Simulation summary

Task: estimate the EAM (force field) result for Al2Cu (I4/mmm) (at 12 GPa).
Answer: V/N 12.6 Å^3/atom
Experimentally, Al2Cu (I4/mcm) at ambient pressure has a volume of 14.96 Å³/atom (diffraction).

Q: What does DFT (PBEsol) give for ordered W₀.₅Mo₀.₅O₃ (Imma, #74) (+1% (100) biaxial strain)?
A: The V/N is 14.2 Å^3/atom.

Q: What does DFT (PBE) give for AgInCuSn (Pm, #6) (at p = 3 GPa)?
A: The V/N is 20.1 Å^3/atom.

Q: What does DFT (PBEsol) give for B20 manganese monosilicide (P2₁3, #198) (-0.75% (001) biaxial strain)?
A: The V/N is 11.0 Å^3/atom.
In the lab, unstrained MnSi (P213) shows a volume of 11.82 Å³/atom (diffraction).

Q: What does MACE-MPA-0 (machine-learned potential) give for Pb2ZrHfO6 (P4/mmm)?
A: The V/N is 14.6 Å^3/atom.

Task: estimate the MACE-MPA-0 (machine-learned potential) result for ordered Ta₀.₂₅Nb₀.₇₅N (C2, #5).
Answer: V/N 11.0 Å^3/atom

Q: What does DFT (PBEsol) give for Hf₃Al₃C₅ (P6₃/mmc, #194) (+1% (0001) biaxial strain)?
A: The V/N is 11.9 Å^3/atom.

Q: What does r2SCAN meta-GGA give for low quartz (silicon dioxide)?
A: The V/N is 12.6 Å^3/atom.
In experiments on SiO2 (P3221), the volume is 12.57 Å³/atom (diffraction).

Q: What does vdW-DF give for WMoS₂Se₂ (P-6m2, #187) (+3% (0001) biaxial strain)?
A: The V/N is 22.6 Å^3/atom.

Q: What does DFT (PBEsol) give for NiCu₄ (R-3m, #166)?
A: The V/N is 11.0 Å^3/atom.

Q: What does MACE-MPA-0 (machine-learned potential) give for Bi₂FeAlO₆ (R3, #146)?
A: The V/N is 12.4 Å^3/atom.

Task: estimate the DFT-LDA result for Ta (tantalum metal) (Fm-3m, #225).
Answer: V/N 17.8 Å^3/atom
Experimentally, Ta (P-421m) has a volume of 18.34 Å³/atom (diffraction).

Q: What does PBE+U give for BaCo₂Bi₂O₈ (R-3, #148)?
A: The V/N is 15.8 Å^3/atom.

Q: What does DFT (PBE) give for ordered Hf₀.₅Ti₀.₅O₂ (P2/c, #13) (+0.5% [001] uniaxial strain)?
A: The V/N is 11.4 Å^3/atom.

Task: estimate the MACE-MPA-0 (machine-learned potential) result for ordered Ge₀.₇₅Si₀.₂₅O₂ (R-3, #148).
Answer: V/N 8.6 Å^3/atom

Q: What does DFT (PBEsol) give for MgZn₂O₃ (R3, #146)?
A: The V/N is 11.9 Å^3/atom.

Q: What does SevenNet-0 (machine-learned potential) give for BiGaO3 (I4/mcm)?
A: The V/N is 11.8 Å^3/atom.

Task: estimate the r2SCAN meta-GGA result for ZrTaTi6Si8 (Pmm2).
Answer: V/N 15.1 Å^3/atom

Task: estimate the DFT-LDA result for Cd₆SSe₃Te₂ (C2/m, #12).
Answer: V/N 23.2 Å^3/atom

Task: estimate the PW91 result for CsMn₂P₂ (I4/mmm, #139) (+0.8% (001) biaxial strain).
Answer: V/N 21.8 Å^3/atom
As measured, unstrained CsMn2P2 (I4/mmm) has a volume of 23.87 Å³/atom (diffraction).

Q: What does DFT (PBEsol) give for ilmenite-type manganese metagermanate (R-3, #148)?
A: The V/N is 10.4 Å^3/atom.
Experimentally, MnGeO3 (Pbca) has a volume of 12.20 Å³/atom (diffraction).

Task: estimate the DFT (PBEsol) result for Ga3Al3As2Sb4 (Cm) (-2.4% biaxial strain in the (100) plane).
Answer: V/N 25.9 Å^3/atom

Q: What does rev-vdW-DF2 give for GeSc₄Te₇ (P-3m1, #164)?
A: The V/N is 29.2 Å^3/atom.

Task: estimate the DFT-LDA result for MgCdS2 (R-3m).
Answer: V/N 18.5 Å^3/atom

Task: estimate the PBE+D3(BJ) result for wurtzite zinc(II) selenide (P6₃mc, #186) (+1.5% (0001) biaxial strain).
Answer: V/N 23.1 Å^3/atom
In experiments on unstrained ZnSe (P63mc), the volume is 22.39 Å³/atom (diffraction).

Q: What does r2SCAN meta-GGA give for TiWO₅ (Pm, #6)?
A: The V/N is 13.0 Å^3/atom.

Task: estimate the WC result for cubic zirconium dioxide (Fm-3m, #225).
Answer: V/N 10.9 Å^3/atom
Experiment gives ZrO2 (Fm-3m) a volume of 10.99 Å³/atom (diffraction).

Q: What does PBE+D4 give for K4LiAlF8 (C2/m)?
A: The V/N is 15.0 Å^3/atom.

Task: estimate the DFT (PBEsol) result for MnFe2Co4Ni5 (Pmmm).
Answer: V/N 10.6 Å^3/atom

Q: What does r2SCAN meta-GGA give for TiHfCN (P4/mmm, #123) (+0.75% (001) biaxial strain)?
A: The V/N is 11.1 Å^3/atom.

Q: What does GFN1-xTB (tight binding) give for W₄GaS₈ (F-43m, #216) (+0.75% (001) biaxial strain)?
A: The V/N is 18.0 Å^3/atom.

Q: What does PET-MAD-S 1.6 (machine-learned potential) give for TiSiC₂ (P3m1, #156)?
A: The V/N is 11.7 Å^3/atom.